SevenNet-0 (machine-learned potential) gives FeCoNi intermetallic in #107 ((100) in-plane biaxial strain of -2%) an average volume per atom of 10.6 Å³ per atom. PBE gives SrAgSeH in #129 (remark: doubtful) a harmonic mean of the directional hole effective masses of 0.673 m0. LDA predicts that ScSbSeTe2 in #160 has an average volume per atom of 27.4 Å³ per atom. PBEsol gives gallium mononitride ((0001) in-plane biaxial strain of +3%) a harmonic mean of the directional hole effective masses of 0.354 m0, an E_strain of 25.33 meV atom⁻¹ and an average of the two in-plane principal stresses (tension taken as positive) of 11.46 GPa. As measured, unstrained GaN (P63mc) has a hole mass of 0.6 m_e (density-of-states). PBEsol gives GaAl2N3 (gallium aluminum nitride) in #21 (P = 2.5 GPa) a CBM effective mass of 0.38 m0. PBEsol predicts that strontium aluminum niobate in #123 has an E_form of -3.05 eV/atom. PBE+U predicts that MnNi2O3 in Immm has an a-axis lattice constant of 3.039 Å, a cell parameter along the b axis of 4.308 Å and a c-axis length of 9.142 Å. PET-OMat-S (machine-learned potential) predicts that TiNiSi2 (titanium nickel silicide) in #123 ((001) in-plane biaxial strain of -1.5%) has an E_strain of 4.177 meV atom⁻¹ and an average of the two in-plane principal stresses (tension taken as positive) of -3.617 GPa. r2SCAN predicts that Fe7Sn4 intermetallic in #187 has a density of states N(E) averaged over approximately EF ± 0.4 eV of 0.649 states/eV per atom, a spin polarization P close to the Fermi level of -57.77 % and a largest atomic spin magnetic moment of 2.838 Bohr magnetons. SevenNet-0 (machine-learned potential) predicts that KBaI2Br in P4/mmm has an average volume per atom of 55.1 Å³ per atom. PET-OMat-S (machine-learned potential) predicts that RhFe4 in R-3m (remark: without LO-TO splitting) has a highest optical phonon frequency at Γ of 244 1/cm. r2SCAN predicts that SiO2 in Ibam (at 8 GPa) has a calculated lowest direct bandgap of 6.056 eV. Experimentally, SiO2 (P42/mnm) at ambient pressure has an optical gap of 8.75 eV (single crystal, 290 K, optical absorption threshold).